First-principles data

the aqueous cleavage of the W-O bond of WO2(OH)-OWO2OH (a cluster model of WO3) by H3PO4, 3 further explicit waters, etchant at 1 mol/L, a path on which the metal first binds the new group | PBE0-D3(BJ)/SMD//B3LYP-D4 (remark: this method missed its lab check; no saddle was found, so a constrained structure stands in for it; in ωB97M-V/SMD it lies below a neighboring minimum, so is no barrier from that side; includes the metal's uptake of water; the metal may hold too few waters; forms with a further bridge, which can be much lower, were left out) | free energy of the third transition state (W-O bond breaking) with respect to the isolated reactants at 25 °C: -6.9 kJ/mol
Si(110):H (1 H per top Si), etch step Cl2(g) → Cl (on a further Si) + Cl (on the site's own Si and its neighbour H), with the surface's Si-H (the named bond) parted (the first reaction of Cl2 near the Si-H end group's bond of (*Si)(*SiH)2SiH), 1.25 nm² cell | HSE06-D3(BJ)//r²SCAN+rVV10 (remark: not checked against measurements) | adsorption energy of the pre-reaction complex (negative if exothermic): -0.19 eV | energy change on forming the product from the separated reactants: -0.43 eV
gas-phase ligand exchange Ru(Me-amd)2(CO)2 + Al(CH3)3 → Ru(Me-amd)(CH3)(CO)2 + Al(Me-amd)(CH3)2, Me-amd: N,N'-dimethylacetamidinate | PW6B95-D3(BJ)//ωB97X-D3(BJ) (remark: not checked against measurements) | singlet TS enthalpy at 298 K with respect to the isolated reactants (step 1 of 2): -32.8 kJ/mol
orthorhombic-phase (100) Hf0.5Zr0.5O2 on top of a-SiO2, mean line of the regular Zr atoms inside the orthorhombic Hf0.5Zr0.5O2 in a stack | HSE06 ΔSCF (remark: one small model of the interface; the alloy is an ordered stand-in) | difference of the Zr 3d binding energy from that of gaseous ZrF4 (the solid's counted from the valence band maximum of orthorhombic Hf0.5Zr0.5O2, and the gas's from the vacuum level): -11.93 eV
H2O* + Cl* → HCl* + OH* on δ-Ni2Si(100) (Ni termination, b < a < c) | optB88-vdW//rev-vdW-DF2 (remark: not checked against measurements) | reaction energy with each species adsorbed separately: 0.78 eV
Mn adatom on free-standing 1H-MoTe2 monolayer with a Mo monovacancy | HSE06+rVV10 on r²SCAN+rVV10 geometries (remark: not checked against measurements; a trap on the path costs more to leave; leaving the opening costs more) | cross-layer diffusion barrier starting at the landing site: 0.46 eV
reaction Sc(MeCp)* → Sc* + (MeCp)* on Al/Sc-terminated Al3Sc(111) | rev-vdW-DF2 (remark: this method missed its lab check; a much lower path may exist; DFT didn't follow the whole path) | forward activation barrier from the adsorbed reactant: 2.02 eV
non-polar orthorhombic (Pbcn) HfO2 with Sc on 3.12% of the cation sites and Ta on 3.12% of the cation sites, stress-free, one quasi-random Hf30ScTaO64 cell | r²SCAN+rVV10 | mean qB(Sc): 2.15 e | mean qB(Hf): 2.74 e | mean qB(Ta): 3.06 e | mean qB(O): -1.36 e
Li2Pt [P6/mmm, #191] | RPBE (remark: the lattice has imaginary phonons at 295 K in one or more functionals) | length of lattice vector a: 4.2541 angstrom | unit-cell edge length c: 2.7018 angstrom [experiment: a = 4.189, c = 2.663 Å (powder X-ray diffraction)]
bare Cu(111), HfCl4 adsorbed on a full inhibitor layer of pyridine (bound by pyridine → C5H4N* + ½ H2; 4.7 per nm²), 1.48 nm² cell | r²SCAN+rVV10 | smallest separation between an Hf atom of the molecule and an H atom of an inhibitor: 3.07 angstrom | z(Hf, precursor) − z(top heavy atom, undisturbed layer): 3.6 angstrom | total Bader charge of the adsorbed molecule: -0.15 e
Al2O3 on (001) silicon, model's 10 Si atoms bonded to two O and two Si in the Si in a stack | PBEsol on HSE06 geometries (remark: atoms' shifts narrowly missed their lab check; one small model of the interface; the frozen core made Si's shifts 12% too large in test molecules) | mean initial-state ΔBE(Si 2p) relative to the Si interior average: 0.90 eV | lowest initial-state contribution to the Si 2p chemical shift from the mean peak position inside the silicon: 0.40 eV | maximum initial-state contribution to the Si 2p binding-energy shift relative to the average line in the Si interior: 1.72 eV
the gas-phase reaction [MoCl4]2 → 2 MoCl4 | a collision-limit estimate on ωB97M(2)//PBE0-D3(BJ) (remark: not checked against measurements; a ground state's spin is unsure) | upper-bound log10 k(p→∞) at 200 °C, with k in s⁻¹: 11.7 | upper-bound log10 k(p→∞) at 300 °C, with k in s⁻¹: 12.8